{"compound": "NaTl-type NaIn", "method": "AM05+SOC", "N(E) within ~0.2 eV of EF [states/eV per atom]": 0.244, "mean Fermi velocity ⟨vF⟩ [10⁵ m/s]": 7.113}
{"compound": "SrZn2Sb2", "space_group": "P-3m1", "method": "PBE", "remark": "doubtful", "N(E) within ~0.2 eV of EF [states/eV per atom]": 0.041}
{"compound": "β1-Cu3Al", "method": "PBE", "N(E) within ~0.2 eV of EF [states/eV per atom]": 0.273, "mean Fermi velocity ⟨vF⟩ [10⁵ m/s]": 11.73}
{"compound": "hcp Mg", "system": "-3% biaxial strain in the (0001) plane", "method": "PBEsol", "N(E) within ~0.2 eV of EF [states/eV per atom]": 0.397, "mean Fermi velocity ⟨vF⟩ [10⁵ m/s]": 9.713, "isotropically averaged Drude plasma energy [eV]": 7.760, "ħω_p,ab [eV]": 7.270, "c-axis Drude plasma frequency [eV]": 8.656, "ρ × λ (directional average) [10⁻¹⁶ Ω m²]": 9.505}
{"compound": "TiAgAl2", "space_group": "P-6m2", "method": "PBEsol", "N(E) within ~0.2 eV of EF [states/eV per atom]": 0.462, "mean Fermi velocity ⟨vF⟩ [10⁵ m/s]": 3.944, "Voigt–Reuss–Hill shear modulus [GPa]": 64.62, "isotropic Young's modulus in the Voigt–Reuss–Hill (VRH) scheme [GPa]": 163.3, "C11 [GPa]": 186.6, "C12 [GPa]": 74.87}
{"compound": "Ta2Re3 intermetallic", "space_group": "R-3m, no. 166", "method": "PBE+rVV10L", "N(E) within ~0.2 eV of EF [states/eV per atom]": 0.640}
{"compound": "WTaC2", "space_group": "P3m1", "method": "RPBE", "N(E) within ~0.2 eV of EF [states/eV per atom]": 0.612, "mean Fermi velocity ⟨vF⟩ [10⁵ m/s]": 3.644}
{"compound": "Cu3Au-type ZrIr3", "system": "+3% biaxial strain in the (001) plane", "method": "revPBE", "N(E) within ~0.2 eV of EF [states/eV per atom]": 0.746, "mean Fermi velocity ⟨vF⟩ [10⁵ m/s]": 4.900, "elastic strain energy [meV atom⁻¹]": 33.11, "avg. in-plane stress (+ = tension) [GPa]": 10.67}
{"compound": "InBAs2", "space_group": "R3m, no. 160", "method": "LAK", "N(E) within ~0.2 eV of EF [states/eV per atom]": 0.043}
{"compound": "fluorite-type CoSi2", "space_group": "Fm-3m", "system": "at 10 GPa", "method": "PBEsol", "N(E) within ~0.2 eV of EF [states/eV per atom]": 0.321, "mean Fermi velocity ⟨vF⟩ [10⁵ m/s]": 7.785, "isotropically averaged Drude plasma energy [eV]": 6.651, "ρ × λ (directional average) [10⁻¹⁶ Ω m²]": 8.971, "measured": "CoSi2 (Fm-3m) at ambient pressure: plasma energy = 5.8 eV (optical)"}
{"compound": "strontium nitride (Sr2N)", "space_group": "R-3m, no. 166", "system": "on the lattice of Ca2N", "method": "PBEsol", "N(E) within ~0.2 eV of EF [states/eV per atom]": 0.359, "mean Fermi velocity ⟨vF⟩ [10⁵ m/s]": 4.139, "isotropically averaged Drude plasma energy [eV]": 2.728, "ħω_p,ab [eV]": 3.139, "c-axis Drude plasma frequency [eV]": 1.617, "ρ × λ (directional average) [10⁻¹⁶ Ω m²]": 29.09}
{"compound": "TiSb2", "space_group": "I4/mcm", "method": "rev-vdW-DF2", "remark": "doubtful", "N(E) within ~0.2 eV of EF [states/eV per atom]": 0.276}
{"compound": "antiperovskite CdCNi3", "space_group": "Pm-3m, no. 221", "method": "revPBE", "N(E) within ~0.2 eV of EF [states/eV per atom]": 0.882}
{"compound": "ZrVC2", "space_group": "P4/mmm", "method": "PBEsol", "N(E) within ~0.2 eV of EF [states/eV per atom]": 0.472, "mean Fermi velocity ⟨vF⟩ [10⁵ m/s]": 4.040, "Voigt–Reuss–Hill shear modulus [GPa]": 180.9, "isotropic Young's modulus in the Voigt–Reuss–Hill (VRH) scheme [GPa]": 439.9, "C11 [GPa]": 487.6, "C12 [GPa]": 169.2}
{"compound": "tantalum titanium carbide (Ta3TiC4)", "space_group": "Pm-3m, no. 221", "method": "PBEsol", "remark": "doubtful", "N(E) within ~0.2 eV of EF [states/eV per atom]": 0.286}
{"compound": "InGaAsSb", "space_group": "P4mm, no. 99", "method": "AM05", "N(E) within ~0.2 eV of EF [states/eV per atom]": 0.370, "mean Fermi velocity ⟨vF⟩ [10⁵ m/s]": 8.016}
{"compound": "Nb2HfCN2", "space_group": "I4/mmm", "method": "r²SCAN", "N(E) within ~0.2 eV of EF [states/eV per atom]": 0.393, "isotropically averaged Drude plasma energy [eV]": 7.381, "ħω_p,ab [eV]": 8.372, "c-axis Drude plasma frequency [eV]": 4.822, "ρ × λ (directional average) [10⁻¹⁶ Ω m²]": 7.403, "ρλ perpendicular to the c-axis [10⁻¹⁶ Ω m²]": 6.002}
{"compound": "face-centered cubic Li", "method": "PBEsol", "N(E) within ~0.2 eV of EF [states/eV per atom]": 0.497, "mean Fermi velocity ⟨vF⟩ [10⁵ m/s]": 7.954, "isotropically averaged Drude plasma energy [eV]": 6.642, "ρ × λ (directional average) [10⁻¹⁶ Ω m²]": 9.386, "measured": "Li (Im-3m): plasma energy = 6.4 eV (by fitting optical data)"}
{"compound": "IrPdSi2", "space_group": "P4/mmm", "method": "PBE", "N(E) within ~0.2 eV of EF [states/eV per atom]": 0.690, "mean Fermi velocity ⟨vF⟩ [10⁵ m/s]": 4.641}
{"compound": "rock-salt HfN", "space_group": "Fm-3m", "system": "-0.8% uniaxial strain along [110]", "method": "PBEsol", "N(E) within ~0.2 eV of EF [states/eV per atom]": 0.298, "mean Fermi velocity ⟨vF⟩ [10⁵ m/s]": 11.03, "isotropically averaged Drude plasma energy [eV]": 9.309, "ρ × λ (directional average) [10⁻¹⁶ Ω m²]": 6.512, "elastic strain energy [meV atom⁻¹]": 0.869, "uniaxial normal stress (compression negative) [GPa]": -3.111, "measured": "HfN (Fm-3m): plasma energy = 8.01 eV (film, 295 K, Drude-Lorentz fit to published optical spectra)"}
{"compound": "LaMg intermetallic", "space_group": "Pm-3m, no. 221", "system": "on the lattice of LaZn", "method": "PBEsol", "N(E) within ~0.2 eV of EF [states/eV per atom]": 0.856, "mean Fermi velocity ⟨vF⟩ [10⁵ m/s]": 4.675, "isotropically averaged Drude plasma energy [eV]": 4.934, "ρ × λ (directional average) [10⁻¹⁶ Ω m²]": 11.03}
{"compound": "TiWRuAl", "space_group": "F-43m", "method": "PBEsol", "N(E) within ~0.2 eV of EF [states/eV per atom]": 1.090, "mean Fermi velocity ⟨vF⟩ [10⁵ m/s]": 3.430, "Voigt–Reuss–Hill shear modulus [GPa]": 64.19, "isotropic Young's modulus in the Voigt–Reuss–Hill (VRH) scheme [GPa]": 174.8, "C11 [GPa]": 260.1, "C12 [GPa]": 186.1}
{"compound": "CuPt intermetallic", "space_group": "P-6m2, no. 187", "method": "PBEsol", "N(E) within ~0.2 eV of EF [states/eV per atom]": 0.420, "mean Fermi velocity ⟨vF⟩ [10⁵ m/s]": 7.488, "Voigt–Reuss–Hill shear modulus [GPa]": 82.59, "isotropic Young's modulus in the Voigt–Reuss–Hill (VRH) scheme [GPa]": 221.0, "C11 [GPa]": 396.1, "C12 [GPa]": 174.2}
{"compound": "AlB2-type YB2", "space_group": "P6/mmm", "method": "LAK", "N(E) within ~0.2 eV of EF [states/eV per atom]": 0.272, "mean Fermi velocity ⟨vF⟩ [10⁵ m/s]": 6.585}